First-principles data

tetragonal Ta6Mn4CoPd (I4/mmm) | PET-OMat-S (machine-learned potential) | E_form: -0.19 eV/atom
tetragonal ordered Ca0.25Sr0.75S (P4/mmm), -1.5% (100) biaxial strain | r²SCAN+D3(BJ)-ATM | mean atomic volume: 25.6 A^3/atom
tetragonal ordered NbHfGe0.5Si0.5 (P4mm) | HSE06 | calculated E_gap: 0.00 eV
trigonal FrRbAg2Te2 (P-3m1), in the unit cell of FrKAg2Te2 | LDA+SOC (remark: doubtful: the gap is so narrow that the bands may be crossed or inverted) | calculated E_gap: 0.12 eV
orthorhombic Ga3BP4 (Pmm2) | GFN1-xTB (tight binding) | lowest optical-branch frequency at the BZ center (negative for an imaginary mode): 81.36 cm-1
cubic MnFe2Si (Fm-3m), uniaxial [001] strain of +1.5%, laterally clamped | HSE06 | net magnetization: 2.21 μ_B/atom; vs experiment: unstrained MnFe2Si (Fm-3m): saturation moment per atom = 0.65 μB (magnetization)
trigonal CPb3 (P3m1) | LDA | calculated E_gap: 0.00 eV
tetragonal SrAl4 (I4/mmm) | TPSS (remark: doubtful) | electronic density of states near the Fermi level (within about 0.2 eV): 0.236 states/eV per atom
trigonal TiTa2Si2C5 (P3m1) | r²SCAN (remark: without LO-TO splitting) | highest phonon wavenumber at q = 0 (without LO–TO splitting): 797 cm-1
trigonal B6P2AsSb3 (P3m1) | PBEsol | C44: 94.21 GPa | Poisson's ratio (Hill): 0.181 | empirical-model Hv: 15.23 GPa | polycrystalline longitudinal sound velocity: 7.034 km/s | aggregate shear-wave velocity V_S: 4.389 km/s | Θ_D (elastic): 584.0 K
CdBr3 (C2) | LDA (remark: doubtful: it includes the strain energy of another functional's geometry) | E_form: -0.87 eV/atom
CdSrMgMoO6 (F-43m) | HSE06 | calculated minimum direct energy gap: 1.881 eV